Simulation summary

r2SCAN+rVV10 shifted to the HSE06 gap run on triclinic C₃H₁₀ClN₃S (No. 2) finished: direct optical absorption onset E_onset at 1 μm⁻¹ = 5.96 eV, calculated optical absorption onset relative to Eg = 0.08 eV, direct optical absorption onset E_onset at 10 μm⁻¹ = 6.05 eV, direct absorption coefficient at 589 nm = 0.00 per μm, η_max of an ideal 0.5 μm thick solar cell (direct transitions only) = 0.0 %
r2SCAN+U run on monoclinic CrOF (No. 11) finished: conduction-band density-of-states effective mass = 9.9 m_e, NC (300 K) = 7.9e+20 cm⁻³, energy difference from the first conduction band to the next with the same spin = 0.00 eV, energy separation to the opposite-spin conduction band minimum = 0.21 eV, effective hole mass = 16 m_e, m*_DOS,h = 9.5 m_e
r2SCAN run on hexagonal Y₅Sn₄ (No. 193) finished: unscreened intraband plasma energy = 1.92 eV, smallest eigenvalue of the unscreened plasma frequency tensor = 1.49 eV, first (lowest) plasmon energy = 13.67 eV, solar absorptance at zero transmittance = 50 %, visible light transmittance of a 10 nm film = 28 %, hyperbolic window width = 0.00 eV
r2SCAN+U run on tetragonal Li₆CrCl₈ (No. 139) finished: principal EFG component Vzz at the Cr site = -8.58 ×10²¹ V/m², quadrupole asymmetry parameter for chromium = 0.00, magnitude of e²qQ/h at the Cr site = 31.1 MHz, highest pure quadrupole resonance frequency of chromium = 15.6 MHz
r2SCAN run on tetragonal PdSn₅As₄ (No. 139) finished: hyperbolic window width = 0.00 eV, mean imaginary dielectric constant ε₂ due to interband transitions at wavelengths of 800 to 2500 nm = 61
r2SCAN run on tetragonal Mg₂NbGa₄ (No. 139) finished: DOS at EF = 0.36 per eV per atom
r2SCAN run on Sc4Mg3Rh (P4/mmm) finished: hyperbolic window width = 0.00 eV, mean imaginary dielectric constant ε₂ due to interband transitions at wavelengths of 800 to 2500 nm = 29
r2SCAN run on RuPdAs6 (C2/m) finished: average QTAIM atomic volume of Ru = 16.9 Å³, average QTAIM atomic volume of Pd = 17.6 Å³, average QTAIM atomic volume of As = 20.1 Å³
r2SCAN run on tetragonal La₂Zn₄Al₃Sn (No. 115) finished: average QTAIM atomic volume of La = 23.6 Å³, average QTAIM atomic volume of Zn = 21.7 Å³, average QTAIM atomic volume of Al = 15.4 Å³, average QTAIM atomic volume of Sn = 26.6 Å³
r2SCAN+rVV10 run on Pb6MoO6(BO3)2 (Cmcm) finished: K/μ = 2.88, longitudinal acoustic velocity = 2.92 km/s, speed of sound (transverse waves) = 1.42 km/s, average speed of sound = 1.60 km/s, Debye temp. = 189 K, κL,min = 0.50 W/(m·K)
r2SCAN run on La5PdZn4 (P4/mmm) finished: volume-specific absorption cross-section σ_abs/V of a small sphere in H₂O (400–700 nm) = 21 μm²/μm³, volume-specific absorption cross-section σ_abs/V of a small sphere in H₂O (700–1350 nm) = 5.4 μm²/μm³
r2SCAN run on tetragonal HfTiAu₄ (No. 123) finished: bulk modulus B0 = 162 GPa
r2SCAN run on tetragonal Ta₂Nb₅Au (No. 139) (remark: metallic, and in good metals electrons carry most of the heat) finished: K/μ = 2.99, longitudinal acoustic velocity = 4.82 km/s, speed of sound (transverse waves) = 2.32 km/s, average speed of sound = 2.61 km/s, Debye temp. = 297 K, κL,min = 0.77 W/(m·K)
r2SCAN run on hexagonal EuTl₃ (No. 194) finished: volume = 29 Å^3/atom; vs experimental value: EuTl3 (Pm-3m): volume = 26.26 Å³/atom (diffraction)
r2SCAN+rVV10 run on rhombohedral Ta₄MoOSe₉ (No. 160) finished: average QTAIM charge of Ta = 1.70 e, average QTAIM charge of Mo = 1.08 e, average QTAIM charge of O = -1.27 e, average QTAIM charge of Se = -0.74 e
r2SCAN run on orthorhombic SrCa₂Au₂ (No. 36) finished: volume-specific absorption cross-section σ_abs/V of a small sphere in H₂O (400–700 nm) = 56 μm²/μm³, volume-specific absorption cross-section σ_abs/V of a small sphere in H₂O (700–1350 nm) = 5.6 μm²/μm³
r2SCAN run on rhombohedral Hf₄RhIr₂ (No. 166) finished: Hf-5d N(EF) per eV per Hf atom = 0.64, Rh-4d N(EF) per eV per Rh atom = 0.73, Ir-5d N(EF) per eV per Ir atom = 0.23
HSE06 run on tetragonal Ba₂CaIn₂O₆ (No. 139) finished: calculated VBM–CBM gap = 2.3 eV
r2SCAN+U run on double perovskite Ca₂FeTaO₆ finished: me*[010] = 2.8 m_e, effective mass of electrons at an angle of 20° to the normal of the (100) plane = 4.3 m_e, electron effective mass along [101̄] = 38 m_e
r2SCAN run on monoclinic Ag₇Al₃ (No. 12) finished: average QTAIM charge of Ag = -0.43 e, average QTAIM charge of Al = 1.01 e
r2SCAN+rVV10 run on rhombohedral Ag₂PtF₆ (No. 148) finished: average QTAIM atomic volume of Ag = 18.5 Å³, average QTAIM atomic volume of Pt = 11.9 Å³, average QTAIM atomic volume of F = 12.2 Å³
r2SCAN+rVV10 run on hexagonal La₂Tc₂Br (No. 194) finished: CIELAB lightness L* = 72, CIE 1976 a* coordinate = 3, CIELAB b* (+ yellow, − blue) = 1, CIELAB chroma C* = 4
r2SCAN run on cubic Nb₂Fe₂₁B₆ (No. 225) finished: volume = 11 Å^3/atom
HSE06 run on AgPS3 (P42/mnm) finished: calculated VBM–CBM gap = 2.5 eV
r2SCAN run on cubic CaMg₇ (No. 225) finished: principal EFG component Vzz at the Ca site = 0.00 ×10²¹ V/m²
r2SCAN+rVV10 shifted to the HSE06 gap run on monoclinic RbCoZrSe₃ (No. 11) finished: static index of refraction (electronic only) = 2.85, high-frequency dielectric constant = 8.10, refractive index at 589 nm = 3.14, birefringence Δn at long wavelengths = 0.689, birefringence (λ = 589 nm) = 0.933, direct optical absorption onset E_onset at 1 μm⁻¹ = 1.14 eV
r2SCAN run on hexagonal HfFeAl (No. 189) finished: net magnetic moment μ = 0.1 μB per atom
r2SCAN+rVV10 run on triclinic C₁₁H₁₆Cl₂HgN₄ (No. 2) finished: 2p orbital population per N atom (occupied states) = 3.2, occupied N 2p band center relative to the valence band maximum = -4.42 eV, 1s orbital population per H atom (occupied states) = 0.7, occupied H 1s band center relative to the valence band maximum = -4.73 eV, 5d orbital population per Hg atom (occupied states) = 10, occupied Hg 5d band center relative to the valence band maximum = -5.07 eV
r2SCAN+rVV10 run on monoclinic C₂H₃KN₄O₄ (No. 14) finished: 3p orbital population per K atom (occupied states) = 6.0, occupied K 3p band center relative to the valence band maximum = -11.56 eV, 2p orbital population per C atom (occupied states) = 2.2, occupied C 2p band center relative to the valence band maximum = -5.23 eV, 2p orbital population per O atom (occupied states) = 4.5, occupied O 2p band center relative to the valence band maximum = -3.32 eV
r2SCAN+rVV10 run on AuCr2Te4 (Fd-3m) finished: net magnetization = 0.36 T, spin polarization at the Fermi level = 25 %
r2SCAN run on tetragonal Ca₃Pd₅Ga₂ (No. 127) finished: volume = 19 Å^3/atom
r2SCAN run on orthorhombic Y₆Au₂Al (No. 71) finished: volume-specific absorption cross-section σ_abs/V of a small sphere in H₂O (400–700 nm) = 23 μm²/μm³, volume-specific absorption cross-section σ_abs/V of a small sphere in H₂O (700–1350 nm) = 5.7 μm²/μm³